With r²SCAN, we obtain for Ba3Ru2O10 in #8 (remark: the magnetic order is undecided) a largest local moment of 0.43 μB, a μ0M of 0.06 T and a min(E_non-FM) − EFM of 0.0 meV per magnetic atom. In experiments on CuInO2 (R-3m), the volume is 13.60 Å³/atom (diffraction). Calculations on delafossite CuInO2 in #166 with r2SCAN+U yield a volume per atom of 13.7 Å^3/atom. With r2SCAN+rVV10, we obtain for MgPd3O7 in #148 a net spin moment of 0.00 μB per atom. Calculations on Pt3Bi2S2 in #199 with G₀W₀@r2SCAN yield a τe at 2 eV (G₀W₀) of 9.8 fs, an inelastic mean free path (IMFP) of 2 eV electrons from G₀W₀ of 2.9 nm, an inelastic mean free path (IMFP) of 5 eV electrons from G₀W₀ of 1.8 nm, a G0W0 quasiparticle lifetime of holes 2 eV below the Fermi level of 10.9 fs and an inelastic scattering length of holes at 2 eV in the G0W0 approximation of 1.7 nm. Calculations on CdSb2I2 in #166 with r2SCAN+D4 yield an energy relative to the most stable decomposition products of 39 meV per atom. As measured, GaAs (F-43m) has a band gap of 1.43 eV (zincblende). Calculations on cubic GaAs with an optimally tuned hybrid with spin-orbit coupling yield a computed VBM–CBM gap of 1.26 eV. With r2SCAN+rVV10, we obtain for W2Ga5 in P4/mbm a formation energy from the elements of 0.04 eV atom⁻¹. Calculations on BaBi3O4SeCl in #129 with r2SCAN with the gap of HSE06, with independent particles yield an imaginary refractive index k of the film at 248 nm of 1.55 and a n (film, λ = 248 nm) of 2.34. Experimentally, InSe (3-layer polytype, R3m) has a bulk modulus of 24 GPa (single crystal, single-crystal X-ray diffraction under pressure). Calculations on InSe in #58 with r2SCAN+rVV10 yield a compression modulus of 32 GPa. With r²SCAN, we obtain for tr3-CaSi2 a net spin moment of 0.00 μB per atom. Calculations on MgTeS3 in #173 with r2SCAN+rVV10 yield a frequency of the lowest Γ-point optical mode of 88 cm-1, a highest zone-centre vibrational frequency including the LO shift of 386 cm-1 and an average polar-mode frequency ⟨ω⟩ of 233 cm-1. With r2SCAN+rVV10, we obtain for Ca2PbGeTe4 in #65 a net spin moment of 0.00 μB per atom. With r²SCAN, we obtain for the (011) surface of Zn2HfTiN4 in #7 a surface energy of 1.74 J/m². With r²SCAN, we obtain for ZnBeSe2 in #115 a calculated density of 4.85 g cm⁻³, an energy relative to the most stable decomposition products of 27 meV per atom and a cohesive energy of 3.45 eV atom⁻¹. With r²SCAN, we obtain for V2ReH in I-4m2 a net spin moment of 0.00 μB per atom. Calculations on CF4 in #217 with the Bethe-Salpeter equation for an X-ray absorption spectrum (on r2SCAN's bands) yield a σ_abs at the first F K-edge XAS peak (BSE) of 3.70 Mb. Calculations on PbB6 in Pm-3m with r²SCAN yield a calculated density of 6.05 g cm⁻³, an energy relative to the most stable decomposition products of 92 meV per atom and a cohesive energy of 5.62 eV atom⁻¹. Calculations on Ba2Pd in P-3m1 with r²SCAN yield a second-highest principal plasma energy divided by the highest of 1, a solar absorption efficiency of a flat surface of 53 %, a daylight transmittance at a film thickness of 10 nm of 49 %, a plasmonic quality factor −ε1/ε2 at 633 nm of 0.20, a reflectivity at 633 nm of 46 % and a polarization contrast in reflectance at 633 nm of 7 points. With Boltzmann equation in the hybrid HSE06, we obtain for SnGeSi4 in #10 a ratio of coherences' conductivity κC to total lattice thermal conductivity at 300 K (Boltzmann equation, HSE06) of 1.28 %, a maximum-to-minimum directional phonon thermal conductivity ratio at 300 K from HSE06 of 3.4, a HSE06 lattice thermal conductivity along the least conductive direction at 300 K of 7.96 W/m-K and a mean relative phonon linewidth at 300 K (HSE06) of 0.5 %. Calculations on Na6SrBi2Mg2HgO12 in #3 (temperature: 300) with Boltzmann equation in PET-MAD, on a structure that the potential relaxed and DFT didn't yield a relative coherence contribution to the lattice thermal conductivity at 300 K (BTE, machine-learned potential) of 30.08 %, a fractional four-phonon scattering rate Γ4/Γ_tot of heat-carrying phonons at 300 K from the Boltzmann transport equation (BTE) using an ML interatomic potential of 8.3 %, a phonon MFP at 50% of cumulative κL at 300 K from the Boltzmann transport equation with an MLIP of 10.8 nm, a κL along a at 300 K (MLIP, BTE) of 1.69 W/m-K, a b-axis lattice thermal conductivity at 300 K (machine-learned interatomic potential, phonon BTE) of 1.37 W/m-K and a lattice thermal conductivity κL in the c direction at 300 K from the phonon BTE with a machine learning interatomic potential of 1.36 W/m-K. Calculations on LiAl3Si6 in #65 with r²SCAN yield a rigidity modulus of 50 GPa and an elastic modulus of 126 GPa. Calculations on Cs2RbFeF6 in #225 with r2SCAN+U yield a formation energy from the elements of -2.95 eV atom⁻¹. Calculations on Mg2HgCdS4 in #111 with HSE06 yield a computed direct band gap of 2.54 eV. Calculations on GdBO3 in #15 with HSE06 yield a computed VBM–CBM gap of 6.99 eV.